When the lead indium titanium bromide PbInTiBr₆ (P1, #1) is calculated with r2SCAN+U+rVV10, the effective electron mass at 15° to the c direction is 4.5 m₀, the me* at 16° from [11̄1] is 8.9 m₀ and the me* at 10° from [110] is 9.7 m₀.

We ran r2SCAN+U on InO₆SbV (C2/c, #15) and found that its bulk modulus is 173 GPa.

We ran DFT (r2SCAN) on the 119Sn Mössbauer spectrum of Pd3Pt3Sn2 (Pmmm) and found that its Sn isomer shift relative to CaSnO₃ or SnO₂ is 1.57 mm/s, its electric quadrupole splitting at the tin nucleus is -0.03 mm/s, its principal EFG component Vzz at the Sn site is 0.34 ×10²¹ V/m² and its η of the EFG at Sn is 0.03.

When KCaFeBr5 (C2/c) is calculated with r2SCAN+U+rVV10, the magnetic moment per atom is 0.00 μB per atom.

We ran DFT (r2SCAN) on P₂Pd₈Te (C2/m, #12) and found that its principal EFG component Vzz at the P site is 2.18 ×10²¹ V/m², its η of the EFG at P is 0.68, its principal EFG component Vzz at the Te site is 9.26 ×10²¹ V/m² and its η of the EFG at Te is 0.65.

When Ca8CuGa2 (C2/m) is calculated with DFT (r2SCAN), the computed band-gap energy is 0.00 eV.

When intermetallic Ag₅In₂Sn₂ (P1̄, #2) is calculated with DFT (r2SCAN), the imaginary part of the dielectric constant due to interband transitions at 3 eV is 8.0 and the imaginary part of the dielectric constant due to interband transitions at 5 eV is 3.0.

Experimentally, Ca3CrN3 (Cmcm) has a volume of 15.72 Å³/atom (diffraction). We ran DFT (r2SCAN) on the calcium chromium nitride Ca₃CrN₃ (P6₃/m, #176) and found that its volume is 16.3 Å³/atom.